Calculated properties

Crystal	Symmetry	System	Functional	Remark	Result	measured
MgCd7Te8	I-42m	Al substituting for Cd (site 3 of 3), 1 in 14	r2SCAN+rVV10	doubtful: it includes the strain energy of another functional's geometry	substitutional energy 1.26 eV	-
LaNiAl4Ge2(10-10) slab	R-3m	3.6-Å-thick slab	r2SCAN	-	average DOS within approximately ±0.2 eV of the Fermi level 0.621 states/eV per atom	-
Mn3PtS8	R-3m	freestanding sheet, thickness 1 layer	HSE06	-	largest on-site spin moment 3.468 μB	-
GeS2	I-42d	Au(Ge), 1 out of 10	MACE-MPA-0+D3(BJ) (machine-learned potential)	-	substitutional energy 3.20 eV	-
Y4Ru3Rh	P4/mmm	neutral V(Rh), 32-atom supercell	r2SCAN	-	average DOS within approximately ±0.4 eV of the Fermi level 0.649 states/eV per atom	-
WMoS2Te2	P2/m	-	rVV10	without LO-TO splitting	ω_max(Γ) 386 cm^-1	-
MgYPt2	P4/mmm	-	r2SCAN	doubtful: it relaxed to a cell whose proportions differ from the given one's by over 8%	ΘD (elastic) 227.0 K	-
ScPt2Ag	I4/mmm	neutral V(Sc), 32-atom supercell	r2SCAN+rVV10	-	average DOS within approximately ±0.4 eV of the Fermi level 0.340 states/eV per atom	-
rock-salt GaTe	Fm-3m	Br substituting for Te, 1 in 27	PBEsol+D3(BJ)	doubtful: it includes the strain energy of another functional's geometry	substitutional energy -0.41 eV	-
W2Ru3Ir3	P-6m2	Ta(W) (site 1 of 2), 1 out of 6	r2SCAN	-	unit cell dimension a 5.484 Å; c-axis length 4.385 Å; mean dopant–neighbour distance over the 12 closest atoms 2.741 Å; change in average atomic volume 0.500 %	-
TiCo2Ni	P4/mmm	neutral V(Ni), 32-atom supercell	BEEF-vdW	-	average DOS within approximately ±0.4 eV of the Fermi level 0.882 states/eV per atom; electron spin polarization in an energy window around EF -63.34 %; total spin magnetic moment of the cell 13.55 μB; largest on-site spin moment 1.063 μB	-
La2CN3Cl	Cmmm	neutral V(Cl), 28-atom supercell	r2SCAN	-	total spin magnetic moment of the cell 1 μB; largest on-site spin moment 0.026 μB	-
Pb10TeSSe8	P-1	-	LAK	doubtful	hole eff. mass (directional harmonic avg.) 0.156 m0	-
Ca4Pt2Pd	R-3m	-	HSE06	-	computed band gap Eg 0.00 eV	-
Au(3 1 1) slab	Im-3m	6.4-Å-thick slab	HISS	-	computed band gap Eg 0.00 eV	bulk Au (Fm-3m): band gap = 0 eV (a metal, no gap)
OsSi	Pm-3m	Cu(Os), 1 out of 16	vdW-DF2	doubtful: it includes the strain energy of another functional's geometry	substitutional energy 1.75 eV	-
RuInO4	P2/c	-	PBEsol+DMFT	not the ground state	computed band gap Eg 0.76 eV	-
Ti2RuAl3(10-10) slab	P6_3/mmc	13.2-Å-thick slab	vdW-DF3-opt2	doubtful: it includes the strain energy of another functional's geometry	surface energy 1.76 J/m²	-
K2HgGeSe4(1 0 0) slab	I-42m	4.0-Å-thick slab	r2SCAN	-	surface energy 0.26 J/m²	-
CaIn2Ge2	P-3m1	-	PBEsol	-	minimum optical phonon frequency ω_min at the Γ point (imaginary modes negative) 57.29 cm^-1	-
SrCa3Hf4Sb8	R-3m	-	SCAN+rVV10	-	average DOS within approximately ±0.4 eV of the Fermi level 0.217 states/eV per atom	-
RhGaSb	F-43m	(110) surface, 6.5 Å film	r2SCAN	-	work function φ 4.63 eV	-
Fe5Ni7	C2/m	(100) surface, 10.5 Å film	PBEsol	-	average DOS within approximately ±0.2 eV of the Fermi level 0.964 states/eV per atom; electron spin polarization in an energy window around EF -59.00 %; largest on-site spin moment 2.982 μB	-
CaRuAsF(1 0 0) slab	P4/nmm	12.1-Å-thick slab	PBEsol	-	surface energy 1.37 J/m²	-